When Rb2PtI6 (Fm-3m) is measured, the volume is 39.20 Å³/atom (diffraction). Within DFT (PBE), vacancy-ordered double perovskite rubidium hexaiodoplatinate(IV) is found to have a mean atomic volume of 43 A^3/atom.
When unstrained BN (P63/mmc) is measured, the volume is 9.04 Å³/atom (diffraction). Within rev-vdW-DF2, h-boron nitride (space group #194) ([1$\bar{1}$00] axis strained uniaxially by -2%) is found to have a mean atomic volume of 9 A^3/atom.
When BAs (F-43m) is measured, the volume is 13.63 Å³/atom (diffraction). c-boron monoarsenide was studied in PET-OMat-S (machine-learned potential), where its mean atomic volume equals 14 A^3/atom.
Al$_{5}$Ni$_{2}$ (space group #166) was studied in PET-OMat-S (machine-learned potential), where its mean atomic volume equals 14 A^3/atom.
Bi2TaNb3Ge4Sb2 (space group I4mm) was studied in WC, where its mean atomic volume equals 20 A^3/atom.
Within DFT (PBEsol), Zr$_{2}$CaSrO$_{6}$ (space group #123) is found to have a mean atomic volume of 14 A^3/atom.
Experiment gives unstrained NiSi (Pnma) a volume of 12.10 Å³/atom (diffraction). MnP-type NiSi (space group Pnma) (-2% biaxial strain in the (001) plane) was studied in DFT-LDA, where its mean atomic volume equals 11 A^3/atom.
ZrHf$_{4}$O$_{10}$ (space group #12) (at 5 GPa) was studied in DFT (PBEsol), where its mean atomic volume equals 10 A^3/atom.
Cd3Sn2MgO6 (space group P4mm) (at 6 GPa) was studied in rVV10, where its mean atomic volume equals 15 A^3/atom.
Within MACE-MPA-0 (machine-learned potential), Hf3Ti3C4 (space group P3m1) is found to have a mean atomic volume of 14 A^3/atom.
Within MACE-MPA-0 (machine-learned potential), NbMnP$_{2}$ (space group #164) is found to have a mean atomic volume of 14 A^3/atom.
BAlN$_{2}$ (space group #115) was studied in MACE-MPA-0+D3(BJ) (machine-learned potential), where its mean atomic volume equals 8 A^3/atom.
Ag$_{3}$Ca$_{3}$PAs$_{2}$ (space group #174) (biaxial ε$_{∥}$ = +2.4%, (0001) plane) was studied in MACE-MPA-0 (machine-learned potential), where its mean atomic volume equals 22 A^3/atom.
Within DFT (PBEsol), Ti3MoSi2C6 (space group C2) (-1% biaxial strain in the (001) plane) is found to have a mean atomic volume of 12 A^3/atom.
Within DFT (PBE), titanium monosilicide (space group #65) is found to have a mean atomic volume of 15 A^3/atom.
Within PBE+U, Ni$_{2}$Na$_{2}$F$_{7}$ (space group #74) is found to have a mean atomic volume of 13 A^3/atom.
Mn$_{2}$SrBaO$_{6}$ (space group #187) (AFM, alternating (0001) planes) was studied in DFT (PBEsol), where its mean atomic volume equals 13 A^3/atom.
CdMg$_{3}$O$_{4}$ (space group #221) (biaxial ε$_{∥}$ = -1%, (111) plane) was studied in DFT (PBE), where its mean atomic volume equals 11 A^3/atom.
RbCsI$_{8}$ (space group #7) was studied in DFT (PBE), where its mean atomic volume equals 52 A^3/atom.
AlGaP2 (space group P3m1) (+1% biaxial strain in the (0001) plane) was studied in DFT (PBE), where its mean atomic volume equals 21 A^3/atom.
HfGeTi2O8 (space group P2) was studied in MACE-MPA-0 (machine-learned potential), where its mean atomic volume equals 12 A^3/atom.
Within DFT (PBEsol), Ge$_{3}$Si$_{5}$ (space group #38) (biaxial ε$_{∥}$ = -2%, (100) plane) is found to have a mean atomic volume of 20 A^3/atom.
Within MEAM (force field), Cu$_{4}$Ni (space group #12) (biaxial ε$_{∥}$ = +1%, (100) plane) is found to have a mean atomic volume of 12 A^3/atom.
GeSi$_{7}$ (space group #38) (at 4.5 GPa) was studied in GFN1-xTB (tight binding), where its mean atomic volume equals 21 A^3/atom.